Calculated properties

Cs2CuBiBr6 (Fm-3m) | B3LYP | calculated smallest direct gap 3.142 eV
GeSiO4 (C2), -1.2% biaxial strain in the (001) plane | vdW-DF-cx | calculated smallest direct gap 4.215 eV
AsCuS₂ (#156) | GW (G0W0@PBE) | calculated smallest direct gap 0.968 eV
14H-CSi, +1.5% biaxial strain in the (10-10) plane | HSE06@PBE | calculated smallest direct gap 3.913 eV; vs expt.: unstrained CSi (3C, F-43m): smallest direct gap = 6.0 eV (298 K)
KLaO₆Zr₂ (#121), at 3 GPa | HSE06 | calculated smallest direct gap 5.535 eV
AlB₃P₄ (#215), +0.5% uniaxial strain along [111] | B3PW91 | calculated smallest direct gap 2.251 eV
GeN₈Si₄Zr (#160), +2% biaxial strain in the (11-20) plane | HSE06@PBE | calculated smallest direct gap 2.407 eV
Hf₃N₄ (#220) | PBE | calculated smallest direct gap 1.933 eV; vs expt.: Hf3N4 (cubic (c-Hf3N4), I-43d): band gap = 1.8 eV
Pb₄S₃Se (#65), -1.5% biaxial strain in the (001) plane | HSE06 | calculated smallest direct gap 0.845 eV
2H-Se₂W, -1.2% uniaxial strain along [0001] | B3LYP | calculated smallest direct gap 2.555 eV; vs expt.: unstrained Se2W (P63/mmc): smallest direct gap = 1.62 eV (spectroscopic ellipsometry)
AlGa₂Sb₃ (#44) | HSE06@PBE | calculated smallest direct gap 0.786 eV
C₂Ca-I (#139) | B3PW91 | calculated smallest direct gap 4.166 eV
GeSi (#51), -1.2% biaxial strain in the (100) plane | r²SCAN | calculated smallest direct gap 0.585 eV
O₆PbSrTi₂ (#44) | r2SCANh | calculated smallest direct gap 3.449 eV
MgCd5S3Te3 (Pm), +3.6% biaxial strain in the (001) plane | WC | calculated smallest direct gap 0.573 eV
Zn2SeTe (P3m1) | PBE | calculated smallest direct gap 0.590 eV; vs expt.: ZnSe0.5Te0.5 (alloy, F-43m): band gap = 2.3 eV